First-principles data

HSE06@PBE gives HfSi3O8 (space group C2/m, no. 12) a calculated direct band gap of 5.514 eV.
HSE06@PBE gives LuAlO3 (space group R3c) a calculated direct band gap of 6.977 eV.
HSEsol gives TiWO5 (space group Cc) a calculated direct band gap of 3.344 eV.
r²SCAN+rVV10 gives HgSn2ZnO4 (space group Imm2) (at 3 GPa) (remark: doubtful: the gap is so narrow that the bands may be crossed or inverted) a calculated direct band gap of 0.173 eV.
DFT-LDA gives alpha-PtO2 (space group P-3m1) (+3.6% biaxial strain in the (0001) plane) a calculated direct band gap of 1.642 eV.
PBE0@PBE predicts that SbPF10 (space group P-1, no. 2) (on the lattice of BiPF10) has a calculated direct band gap of 7.242 eV.
r²SCAN+rVV10 predicts that cubic perovskite RbCdCl3 has a calculated direct band gap of 3.263 eV.
revTPSS gives CsAuBr3 (space group C2/m, no. 12) (on the lattice of RbAuBr3) a calculated direct band gap of 0.805 eV. As measured, unstrained CsAuBr3 (distorted perovskite, I4/mmm) has an optical gap of 1.6 eV (optical reflectivity).
r2SCAN meta-GGA gives low quartz (SiO2) a calculated direct band gap of 6.876 eV. Experiment gives SiO2 (P42/mnm) an optical gap of 8.75 eV (single crystal, 290 K, optical absorption threshold).
HSE06@PBE gives W2SeTe3 (space group P3m1) a calculated direct band gap of 1.305 eV.
GW (G₀W₀@PBE) predicts that hexagonal La2O3 (space group P-3m1) has a calculated direct band gap of 5.613 eV. Measurements on La2O3 (C-form, Ia-3) find an optical gap of 5.6 eV (film, onset of strong absorption, UV absorption edge).
GLLB-SC gives cubic Cs2ZrI6 (-1.6% biaxial strain in the (001) plane) a calculated direct band gap of 2.901 eV.